Computed values

Task: estimate the PBE+D3(BJ) result for monoclinic tin platinum telluride (SnPtTe$_{4}$) (P2/m, monoclinic) (+1% strain applied along the [010] axis).
Answer: density of states N(E) averaged over approximately E$_{F}$ ± 0.2 eV 0.367 states/eV per atom, total energy per atom referenced to zero strain 0.647 meV per atom and uniaxial stress σ (positive in tension) 0.775 GPa

Q: What does DFT-LDA give for Na4AsBr (I4/mmm, #139) (-3% biaxial strain in the (001) plane, other dimensions held) (remark: without LO-TO splitting)?
A: The top zone-centre optical mode is 242 1/cm.

Q: What does DFT (PBE) give for rhombohedral ordered PbTe$_{0.5}$S$_{0.5}$ (R$\bar{3}$m, rhombohedral) (-1% strain applied along the [11$\bar{2}$0] axis)?
A: The total energy per atom referenced to zero strain is 0.528 meV per atom and the uniaxial stress σ (positive in tension) is -0.539 GPa.

Task: estimate the PET-OMAD-S (machine-learned potential) result for rhombohedral ordered Nb$_{0.5}$Ta$_{0.5}$C (R3m, rhombohedral) (remark: without LO-TO splitting).
Answer: top zone-centre optical mode 655 1/cm

Q: What does SevenNet-l3i5 (machine-learned potential) give for cubic tungsten trioxide (Pm$\bar{3}$m, cubic) (+1.6% strain applied along the [001] axis)?
A: The total energy per atom referenced to zero strain is 6.365 meV per atom and the uniaxial stress σ (positive in tension) is 8.630 GPa.

Q: What does SCAN give for cubic potassium hexachloromolybdate(III) (Fm$\bar{3}$m, cubic)?
A: The maximum local spin moment is 2.457 μB.

Task: estimate the SevenNet-l3i5 (machine-learned potential) result for Sn3Ge5 (P3m1).
Answer: average volume per atom 28.1 A^3/atom

Q: What does r2SCAN meta-GGA give for rhombohedral ordered ScIn$_{0.5}$Ga$_{0.5}$O$_{3}$ (R3, rhombohedral) (biaxially strained by +1.5% in the (0001) plane)?
A: The total energy per atom referenced to zero strain is 5.780 meV per atom and the mean in-plane stress σ$_{∥}$ (positive = tensile) is 5.465 GPa.

Task: estimate the HSE06@PBE result for Lu2Se3 (R-3c).
Answer: theoretical energy gap 2.91 eV

Q: What does DFT (PBEsol) give for orthorhombic ordered PdGa$_{0.5}$Al$_{1.5}$ (Fmm2, orthorhombic)?
A: The density of states N(E) averaged over approximately E$_{F}$ ± 0.2 eV is 0.397 states/eV per atom.

Task: estimate the mBJ result for ZrTiO4 (P-4m2) (at 8 GPa) (remark: doubtful).
Answer: m$_{e}$* 1.81 m₀

Q: What does MACE-MPA-0 (machine-learned potential) give for Au2InSn2Sb (P-4m2)?
A: The formation energy is -0.13 eV atom⁻¹.

Task: estimate the rev-vdW-DF2 result for Ag2TeO3 (Pma2).
Answer: average volume per atom 14.9 A^3/atom
In experiments on Ag2TeO3 (P21/c), the volume is 15.13 Å³/atom (diffraction).

Task: estimate the DFT-LDA result for Sn2AsBr (Amm2) (at 1.5 GPa).
Answer: average volume per atom 25.2 A^3/atom

Q: What does r2SCAN meta-GGA give for tetragonal tungsten rhenium oxide (WReO$_{6}$) (P4/mmm, tetragonal) (biaxially strained by -1.2% in the (001) plane)?
A: The density of states N(E) averaged over approximately E$_{F}$ ± 0.2 eV is 0.163 states/eV per atom.

Q: What does vdW-DF2 give for orthorhombic Hf$_{2}$NS (Pmm2, orthorhombic)?
A: The density of states N(E) averaged over approximately E$_{F}$ ± 0.2 eV is 0.509 states/eV per atom and the avg. Fermi velocity v$_{F}$ is 3.288 10⁵ m/s.

Q: What does DFT (PBEsol) give for TlBiS2 (P63/mmc)?
A: The density is 7.588 g cm⁻³, the average nearest-neighbor distance is 2.903 Å, the unit-cell edge length a is 4.063 Å, the lattice parameter c is 14.61 Å and the average distance from the Bi site to its 6 nearest neighbors is 2.826 Å.

Task: estimate the MACE-MPA-0+D3(BJ) (machine-learned potential) result for monoclinic ordered CsAgSi$_{0.5}$Ge$_{0.5}$O$_{3}$ (C2, monoclinic).
Answer: softest optical mode frequency at q = 0 (negative if unstable) 38.07 1/cm

Q: What does SCAN give for cubic intermetallic LuY (Pm$\bar{3}$m, cubic)?
A: The density of states N(E) averaged over approximately E$_{F}$ ± 0.2 eV is 1.848 states/eV per atom and the avg. Fermi velocity v$_{F}$ is 2.853 10⁵ m/s.

Q: What does DFT (PBEsol) give for a sheet of Bi5SbTe9 (+0.5% biaxial strain in its plane)?
A: The m$_{e}$* is 0.09 m₀.

Task: estimate the PW91 result for Zr2Nb4C3 (P-3m1).
Answer: theoretical energy gap 0.00 eV

Q: What does DFT (PBEsol) give for cubic intermetallic Nb$_{6}$InPb (Pm$\bar{3}$, cubic)?
A: The average volume per atom is 18.4 A^3/atom.

Task: estimate the Vashishta (force field) result for α-quartz silica (biaxially strained by -1% in the (0001) plane).
Answer: average volume per atom 12.4 A^3/atom
In experiments on unstrained SiO2 (P3121), the volume is 12.58 Å³/atom (diffraction).

Q: What does DFT (PBEsol) give for rhombohedral calcium mercury hydride (CaHgH$_{3}$) (R3c, rhombohedral)?
A: The unit-cell edge length a is 5.368 Å, the lattice parameter c is 16.79 Å, the density is 5.793 g cm⁻³ and the average nearest-neighbor distance is 1.953 Å.

Q: What does DFT (PBE) give for rhombohedral ordered Mg$_{0.5}$Zn$_{0.5}$SnO$_{3}$ (R3, rhombohedral) (biaxially strained by +2.4% in the (0001) plane)?
A: The theoretical smallest valence-to-conduction band gap at the same k-point is 1.919 eV.

Task: estimate the r2SCAN meta-GGA result for orthorhombic SbNbSe$_{4}$ (Cmmm, orthorhombic).
Answer: N(E$_{F}$) 0.277 states/eV per atom

Q: What does rSCAN give for tetragonal ruthenium tungsten oxide (RuWO$_{5}$) (I4mm, tetragonal) (external pressure of 3 GPa)?
A: The density of states N(E) averaged over approximately E$_{F}$ ± 0.2 eV is 0.362 states/eV per atom, the electron spin polarization in an energy window around E$_{F}$ is -41.50 % and the maximum local spin moment is 0.932 μB.

Task: estimate the DFT (PBE) result for RuNbO4 (Cmmm) (+2.4% biaxial strain in the (100) plane).
Answer: unit-cell edge length a 6.572 Å, unit cell dimension b 6.893 Å, lattice parameter c 3.119 Å, density 6.063 g cm⁻³, average nearest-neighbor distance 2.021 Å and minimum first-shell coordination distance d$_{min}$ of O 2.004 Å

Q: What does DFT (PBE) give for trigonal ordered In$_{0.5}$Ga$_{0.5}$Sb (P3m1, trigonal) (remark: doubtful)?
A: The Hill shear modulus is 22.57 GPa, the Hill-averaged Young's modulus is 56.90 GPa, the single-crystal elastic constant C11 is 71.44 GPa, the single-crystal elastic constant C12 is 26.34 GPa, the single-crystal elastic constant C13 is 18.54 GPa and the single-crystal elastic constant C33 is 87.19 GPa.

Q: What does GFN1-xTB (tight binding) give for Mo4S7Se (P3m1) (remark: doubtful: it relaxed to a cell whose proportions differ from the given one's by over 8%)?
A: The single-crystal elastic constant C13 is 11.16 GPa, the single-crystal elastic constant C33 is 79.04 GPa, the single-crystal elastic constant C44 is 6.72 GPa and the Poisson's ratio (Hill) is 0.302.

Task: estimate the r2SCAN+rVV10 result for Ge2BiGaTe5 (P3m1) (+1% uniaxial strain along [1-100]) (remark: doubtful: the cells may differ in a second way, such as a distortion that only some of them made, so their differences needn't come from the stated change).
Answer: average nearest-neighbor distance 2.839 Å, minimum first-shell coordination distance d$_{min}$ of Ga 2.720 Å, longest Ga–neighbour distance in the first coordination sphere 3.533 Å and average transverse strain -0.140 %

Q: What does HSEsol give for a 2D sheet of cupric oxide (at the lattice parameters of SnO)?
A: The theoretical energy gap is 0.00 eV.